First-principles data

According to r²SCAN, CdAl2GeN4 in Cmc21, no. 36 has an atomic volume of 11.7 Å^3/atom.

According to GGA-PBE, Co2Be7Si2 in P3m1, no. 156 has an atomic volume of 8.9 Å^3/atom.

At the r²SCAN level, CsLi3S2 in C2/m shows an atomic volume of 22.0 Å^3/atom.

According to r²SCAN, SrRh3Be2 in P6/mmm, no. 191 has an atomic volume of 14.7 Å^3/atom.

At the r²SCAN level, AgFe2O4 in P-1, no. 2 shows an atomic volume of 13.2 Å^3/atom.

At the r2SCAN+rVV10 level, RbAg3Te2 in P-1, no. 2 shows an atomic volume of 28.1 Å^3/atom. In the lab, RbAg3Te2 (C2/m) shows a volume of 28.47 Å³/atom (diffraction).

At the r2SCANh level, AlSbTe in Cc, no. 9 shows an atomic volume of 35.1 Å^3/atom.

At the r²SCAN level, AlMoO4 in P-1 shows an atomic volume of 9.8 Å^3/atom.

According to r2SCAN+rVV10, Ba2ZnBi2 in Ibam, no. 72 has an atomic volume of 37.2 Å^3/atom. Experimentally, Ba2ZnBi2 (Ibam) has a volume of 36.96 Å³/atom (200 K, diffraction).

At the GGA-PBE level, Ba2Cr4SiAs3 in P4mm shows an atomic volume of 21.6 Å^3/atom.

According to r²SCAN, BaMgBeP2 in P3m1, no. 156 has an atomic volume of 22.4 Å^3/atom.

According to r2SCAN+U, FeIrF6 in R-3, no. 148 has an atomic volume of 12.3 Å^3/atom.

According to r2SCAN+rVV10, LiBeN in Pnma, no. 62 has an atomic volume of 8.6 Å^3/atom. As measured, LiBeN (P21/c) has a volume of 8.58 Å³/atom (diffraction).

According to r2SCAN+rVV10, LaAlTeO6 in P-31c, no. 163 has an atomic volume of 12.8 Å^3/atom.

According to LAK, KMgAlP2 in C2/m, no. 12 has an atomic volume of 23.8 Å^3/atom.

According to r2SCAN+rVV10, (NO2)OsF6 in Cmmm, no. 65 has an atomic volume of 12.6 Å^3/atom.